## RhSn2 intermetallic in I4/mcm
PBE0 results
lattice parameter along the a axis: 6.440 Å
c: 5.600 Å
observed: a = 6.41, c = 5.65 Å (CuAl2 type (C16))

## skutterudite cobalt triphosphide, using the r²SCAN-relaxed structure
HSE06 with spin-orbit coupling results
theoretical direct band gap: 0.58 eV

## PbCl2-type thorium disulphide in Pnma
DFT (PBEsol) results
lattice parameter along the a axis: 7.191 Å
lattice constant b: 4.225 Å
c: 8.553 Å
observed: a = 7.263, b = 4.267, c = 8.617 Å (diffraction, on the paper's own axes)

## AgTaO3 in R3c, on the r2SCAN structure
HSE06 with spin-orbit coupling results
theoretical direct band gap: 3.42 eV

## Ba2BiInS5 (barium bismuth indium sulfide) in Cmc21
PBE0 results
lattice parameter along the a axis: 4.170 Å
lattice constant b: 18.476 Å
c: 12.907 Å
observed: a = 4.253, b = 18.252, c = 12.685 Å (293 K, diffraction, on the paper's own axes)

## ε-tellurium(IV) iodide
optB86b-vdW results
volume per atom: 41.6 A^3/atom

## indium monophosphide
optB88-vdW results
shear modulus of a randomly oriented polycrystal: 30.1 GPa
tensile modulus (isotropic): 77.4 GPa
polycrystalline Poisson's ratio ν: 0.286
C11: 86.3 GPa
C12: 47.1 GPa
C13: 47.1 GPa
observed: shear modulus 33 GPa, Young's modulus 89 GPa, Poisson's ratio 0.36, C11 102.2 GPa (zinc-blende, single crystal, 298 K, average of three measurements, ultrasound velocity), C12 57.6 GPa (cubic ZnS structure)

## akimotoite (magnesium metasilicate) in R-3
DFT-LDA results
compression modulus: 215 GPa
observed: bulk modulus 212 GPa (ilmenite, Brillouin scattering)

## ScCl3 in R-3
DFT (PBE) results
volume per atom: 31.0 A^3/atom
observed: volume 26.11 Å³/atom (293 K, diffraction)

## ReB4 in P63/mmc
DFT-LDA results
shear modulus of a randomly oriented polycrystal: 242 GPa
tensile modulus (isotropic): 586 GPa
polycrystalline Poisson's ratio ν: 0.209
C11: 612 GPa
C12: 141 GPa
C13: 133 GPa

## Cu2MnAl Heusler alloy
r2SCAN+rVV10 results
formation enthalpy: -0.22 eV per atom

## BiCu3S3 (bismuth copper sulfide) in P212121
r2SCAN meta-GGA results
lattice parameter along the a axis: 6.813 Å
lattice constant b: 7.622 Å
c: 10.352 Å
observed: a = 6.706 Å (300 K, powder XRD, on the paper's own axes)

## L12 ScPt3
HSE06 hybrid DFT results
formation enthalpy: -1.19 eV per atom
observed: formation enthalpy -380 kJ/mol

## beta-Ga2Se3 in Cc, on the r2SCAN structure
PBEsol-1/2 results
theoretical bandgap energy: 1.97 eV
observed: band gap 1.98 eV (β, 300 K, electrical)

## alamosite (lead(II) metasilicate)
B3LYP results
theoretical bandgap energy: 4.70 eV

## M-type hexaferrite BaM
RPBE results
local spin moment on Fe: 3.64 Bohr magnetons
local spin moment on O: 0.41 Bohr magnetons
observed: ordered moment 4.27 μB (single crystal, for Fe, 4 K, single-crystal neutron diffraction)

## common salt
RPBE results
volume per atom: 24.9 A^3/atom
observed: volume 22.42 Å³/atom (295 K, diffraction)

## lithium fluoride, using the r²SCAN-relaxed structure
r2SCAN with independent particles and HSE06's gap results
optical permittivity ε_opt: 1.92
observed: electronic permittivity 1.9 (table mostly at 300 K)

## tetragonal CsAuCl3 perovskite in I4/mmm
revPBE+D3 results
formation enthalpy: -1.14 eV per atom

## tetragonal iron hemiboride
MS2 results
formation enthalpy: -0.21 eV per atom
observed: formation enthalpy -71.2 kJ/mol (tetragonal)

## disilver tungstate in Pnn2
LAK results
remark: without LO-TO splitting
ω_max(Γ): 894 cm-1
observed: Ag2WO4 (Fd-3m): highest zone-centre phonon 912 cm⁻¹ (powder, micro-Raman)

## Heusler Co2MnSn
MS2 results
magnetic moment per atom: 1.25 μ_B/atom
observed: saturation moment per atom 1.27 μB

## Ba6Al4(B6O13)(B6O14)(BO3)2 in P-1
DFT (PBE) results
volume per atom: 12.9 A^3/atom
observed: volume 12.44 Å³/atom (290 K, diffraction)

## hexagonal tantalum diboride
r2SCAN+rVV10 results
compression modulus: 321 GPa
observed: bulk modulus 336.3 GPa (AlB2-type hexagonal, powder, equation of state from high-pressure X-ray diffraction)

## dolomite (calcium magnesium dicarbonate)
r2SCAN+D4 results
lattice parameter along the a axis: 4.809 Å
c: 15.912 Å
observed: a = 4.842, c = 15.95 Å (dolomite)

## calomel (mercury monochloride)
PBE0 results
theoretical direct band gap: 5.00 eV

## Ag2 K1 S3 Sb1 in P-1
rVV10 results
formation enthalpy: -0.48 eV per atom

## dilithium metasilicate in Cmc21
DFT-LDA results
lattice parameter along the a axis: 9.227 Å
lattice constant b: 5.281 Å
c: 4.603 Å
observed: a = 9.394, b = 5.404, c = 4.649 Å (298 K, diffraction, on the paper's own axes)

## In4(P2S6)3 in P21/c, on the r2SCAN+rVV10 structure
CAM-B3LYP results
theoretical direct band gap: 5.33 eV

## trisilver phosphate in P-43n
vdW-DF3-opt2 results
formation enthalpy: -1.14 eV per atom
observed: formation enthalpy -990 kJ/mol (cubic, 298 K)

## tungsten(IV) telluride in Pmn21
rev-vdW-DF2 results
volume per atom: 26.1 A^3/atom

## B2 ruthenium monoaluminide in Pm-3m
r2SCAN+D3 results
volume per atom: 13.1 A^3/atom
observed: volume 13.39 Å³/atom (diffraction)